Simulation summary

Compound & Space group & System & Theory & Remark & Theoretical VBM–CBM gap [eV] & experimental value \\
\hline
intermetallic Li$_4$Ag$_8$ZnGa$_3$ & Pm$\bar{3}$m & - & PBE & - & 0.00 & - \\
In2GaAlP4 & Cm & - & HSE06@PBE & - & 2.05 & Al0.25Ga0.25In0.5P (alloy, F-43m): band gap 2.25 eV (disordered alloy, at direct-indirect crossover composition) \\
Tl$_4$C$_2$TeSe & R3m & - & HSEsol & - & 0.00 & - \\
tungsten molybdenum selenide WMoSe$_4$ & Cm & 2D form, thickness 1 layer & r2SCAN+D3(BJ) & - & 1.60 & Mo0.5W0.5Se2 (monolayer, P63/mmc): optical gap 1.63 eV (monolayer, 12 K, photoluminescence) \\
TiNbCu2 & P2/m & (001) surface, 8.8 Å film & LDA & - & 0.00 & - \\
gallium oxide (Ga$_2$O$_3$) & - & (100) surface slab, ~12 Å thick, outermost Ga replaced by In & rSCAN & - & 2.70 & - \\
(010) Fe$_2$GeS$_2$Se surface & Pc & 5.6 Å thick layer & PBEsol & doubtful & 0.00 & - \\
Sn$_4$S$_3$Se$_3$Te$_2$ & Pm & - & PBEsol & - & 0.00 & - \\
tin silicide SnSi$_2$ & P$\bar{3}$m1 & (11$\bar{2}$0) surface, slab thickness 6.2 Å, H-passivated & HSE06 & - & 2.12 & - \\
bismuth selenide (Bi$_2$Se$_3$) & C2/m & - & LDA & - & 0.00 & Bi2Se3 (phase not stated): band gap 0.3 eV (direct) \\
InGa3AlP5 & R3m & (11-20) surface, 5.9 Å film & PBEsol & - & 0.42 & - \\
SnSSe & P2$_1$/m & 2D form, 2-layer stack & LDA & - & 0.64 & SnSSe (alloy, P-3m1): band gap 1.59 eV (nanostructure, diffuse reflectance) \\
sodium yttrium fluoride (NaYF$_4$) & R$\bar{3}$m & (11$\bar{2}$0) surface, 7.7 Å thick layer & PBE & - & 6.12 & - \\
chalcopyrite silver gallium telluride & - & - & HSE06@PBE & - & 1.23 & band gap 1.32 eV (chalcopyrite, 298 K, direct) \\
CaHfS3 & R32 & - & WC & - & 1.60 & - \\
(110) Sb$_2$AsS$_2$ surface & C2/m & 3.7 Å thick layer & revPBE+D3(BJ) & doubtful: the gap is so narrow that the bands may be crossed or inverted & 0.03 & - \\
SnGeTe2 & Pmn21 & - & rev-vdW-DF2 & - & 0.00 & - \\
(010) GeSnO$_4$ surface & Cmmm & 10.0 Å thick layer & PBE & - & 0.81 & - \\
3C-silicon carbide & - & - & PBE & - & 1.37 & band gap 2.4 eV (beta) \\
(110) intermetallic NiCu$_3$ surface & Pmmm & 8.2 Å thick layer & PBEsol & - & 0.00 & bulk Cu0.75Ni0.25 (alloy, Fm-3m): band gap 0 eV (metallic, no gap) \\
In$_2$ClI & C2/m & - & LAK & - & 1.45 & - \\
nickel trialuminide (NiAl$_3$) & C2/m & (010) surface, 6.9 Å thick layer & PBEsol & - & 0.00 & bulk NiAl3 (Pnma): band gap 0 eV (metallic, no gap) \\
(100) NiPtGeSi surface & Pmn2$_1$ & 3.5 Å thick layer & r²SCAN & - & 0.00 & - \\
Ti4C3N & R-3m & (11-20) surface, 4.6 Å film & PBE & - & 0.00 & - \\
cadmium titanium oxide Cd$_2$Ti$_3$O$_8$ & R$\bar{3}$m & - & HSE06 & - & 3.33 & - \\
thorium cobalt arsenide ThCo$_2$As$_2$ & - & (100) surface slab, thickness ≈ 8 Å, indices referred to the ordered cell, Ni substituted for the outermost Co & LDA & - & 0.00 & - \\
(11$\bar{2}$0) Cs$_3$HBr$_2$ surface & P$\bar{6}$m2 & 4.9 Å thick layer & HSE06@PBE & - & 3.57 & - \\
AgAl & P-6m2 & - & r²SCAN & - & 0.00 & - \\
magnesium ruthenium oxide MgRuO$_3$ & R3c & - & PBE & - & 0.00 & - \\
alpha-GeTe & R3m & (11-20) surface, 4.2 Å film & HSE06@PBE & - & 0.79 & bulk GeTe (R3m): optical gap 0.8 eV (crystalline, approximate absorption edge, probably Burstein-shifted above the true gap) \\
Sn$_4$Pb$_2$Se$_3$Te$_3$ & P2/m & - & PBE & - & 0.00 & - \\
AlBN$_2$ & P3m1 & - & PBE0@PBE & - & 5.90 & - \\